Simulation summary

SnGeN<sub>2</sub> (Ima2, #46)
functional: HSE06@PBE
calculated energy gap: 1.30 eV

HfTiC<sub>2</sub> (P3m1, #156)
functional: DFT (PBE)
calculated energy gap: 0.00 eV

ScAlN<sub>2</sub> (11-20) surface (P3m1, #156), 5.0 Å film
functional: HSE06 hybrid DFT
calculated energy gap: 2.77 eV

rhodium metal, (111) film, about 11 Å thick
functional: DFT (PBE)
calculated energy gap: 0.00 eV

Li2TaNbO6 (R-3)
functional: PBE0@PBE
calculated energy gap: 5.49 eV

HfTa3Se8 (Pmmm)
functional: r2SCAN meta-GGA
calculated energy gap: 0.00 eV

wurtzite cadmium sulphide
functional: HSE06@PBE
calculated energy gap: 2.04 eV
lab value: band gap 2.42 eV

Ga<sub>2</sub>Al<sub>3</sub>As<sub>5</sub> (11-20) surface (Cm, #8), 8.0 Å film
functional: HSE06 hybrid DFT
calculated energy gap: 1.77 eV

CsI (Fm-3m), (001) surface, 7.8 Å film
functional: LDA (VWN)
calculated energy gap: 3.78 eV
lab value: bulk CsI (Pm-3m): band gap 6.2 eV

Cs4RbF5 (C2/m), (010) surface, 6.4 Å film
functional: HSE06@PBE
calculated energy gap: 5.77 eV

GeSb2SeTe3 (R3m)
functional: r2SCAN+rVV10
calculated energy gap: 0.32 eV

Ga<sub>5</sub>AlN<sub>6</sub> (10-10) surface (P31m, #157), 4.8 Å film
functional: HSE06@PBE
calculated energy gap: 2.57 eV

NaLiSe (F-43m, #216)
functional: revTPSS
calculated energy gap: 2.82 eV

La2YLuO6 (P3m1), (11-20) surface, 5.7 Å film
functional: WC
calculated energy gap: 3.00 eV

hexagonal molybdenum ditelluride, sheet, 3 layers
functional: HSE06@PBE
calculated energy gap: 1.30 eV
lab value: MoTe2 (P63/mmc): optical gap 1.1 eV (nanostructure, 1 layer, absorption spectrum)

scandium aluminate (R-3, #148)
functional: HSE03
calculated energy gap: 6.03 eV